Simulation summary

crystal; symmetry; system; theory; result; experimental value
Ta4Nb5; I4/mmm; -; r²SCAN; "lattice parameter along the a axis 9.912 angstrom; c lattice constant 3.302 angstrom; density 12.16 g/cm3; mean NN distance 2.849 angstrom"; -
Fe5Si; P-3m1, #164; biaxial ε∥ = +0.5%, (0001) plane; PBEsol; "lattice parameter along the a axis 3.945 angstrom; c lattice constant 4.796 angstrom; density 7.894 g/cm3; mean NN distance 2.397 angstrom; d_min(Fe–first shell) 2.397 angstrom; longest Fe–neighbour distance in the first coordination sphere 2.416 angstrom"; -
YAlO2S; P4mm, #99; biaxial ε∥ = -2.4%, (001) plane; HSE06; "lattice parameter along the a axis 3.555 angstrom; c lattice constant 5.555 angstrom; density 4.256 g/cm3; mean NN distance 2.023 angstrom; d_min(Al–first shell) 1.861 angstrom; longest Al–neighbour distance in the first coordination sphere 1.861 angstrom"; -
C18Br2F10N2S2; P21/c, #14; at 8 GPa; HSE06+D3; "lattice parameter along the a axis 9.354 angstrom; lattice constant b 13.71 angstrom; c lattice constant 5.973 angstrom; density 2.885 g/cm3; mean NN distance 1.380 angstrom; d_min(F–first shell) 1.318 angstrom"; -
Mo2Ni; I4/mcm; -; r²SCAN; "lattice parameter along the a axis 5.922 angstrom; c lattice constant 4.782 angstrom; density 9.927 g/cm3; mean NN distance 2.483 angstrom; d_min(Mo–first shell) 2.529 angstrom; longest Mo–neighbour distance in the first coordination sphere 2.549 angstrom"; -
Cd2SeTe; P3m1; -; HSE06; "lattice parameter along the a axis 4.492 angstrom; c lattice constant 7.350 angstrom; density 5.577 g/cm3; mean NN distance 2.708 angstrom; d_min(Te–first shell) 2.800 angstrom; longest Te–neighbour distance in the first coordination sphere 2.845 angstrom"; -
copper germanium selenide; Cc, #9; -1% [100] uniaxial strain; PBEsol; "lattice parameter along the a axis 6.690 angstrom; lattice constant b 11.81 angstrom; c lattice constant 6.801 angstrom; density 5.702 g/cm3; mean NN distance 2.374 angstrom; d_min(Se–first shell) 2.369 angstrom"; "Cu2GeSe3 (Cc): a = 6.77, b = 11.862, c = 6.771 Å (single crystal, 293 K, single-crystal X-ray diffraction, on the paper's own axes); unstrained Cu2GeSe3 (tetragonal): density 5.57 g/cm³ (directly measured)"
orthorhombic SRO; -; -; PBEsol; "lattice parameter along the a axis 5.512 angstrom; lattice constant b 7.815 angstrom; c lattice constant 5.533 angstrom; density 6.595 g/cm3; mean NN distance 2.079 angstrom"; a = 5.57 Å (on the paper's own axes), density 6.484 g/cm³ (orthorhombic)
Sr2Au4AgSn3; P-4m2; +2% biaxial strain in the (001) plane; r²SCAN; "lattice parameter along the a axis 4.825 angstrom; c lattice constant 10.74 angstrom; density 9.479 g/cm3; mean NN distance 2.885 angstrom; d_min(Ag–first shell) 2.755 angstrom; longest Ag–neighbour distance in the first coordination sphere 2.755 angstrom"; -
Ga2Al6N4Sb3As; Cm, #8; -; PBEsol; "lattice parameter along the a axis 12.88 angstrom; lattice constant b 8.199 angstrom; c lattice constant 6.251 angstrom; density 4.573 g/cm3; mean NN distance 2.136 angstrom; angle β between the conventional lattice vectors a and c 118.6 degrees"; -
CdAsI; P21/m, #11; biaxial ε∥ = +3%, (001) plane; rVV10; "lattice parameter along the a axis 4.662 angstrom; lattice constant b 4.283 angstrom; c lattice constant 10.91 angstrom; density 4.904 g/cm3; mean NN distance 2.719 angstrom; d_min(Cd–first shell) 2.709 angstrom"; -
Mg4TbNi4Al4; I4/mmm; -; PBE; "lattice parameter along the a axis 8.906 angstrom; c lattice constant 5.218 angstrom"; -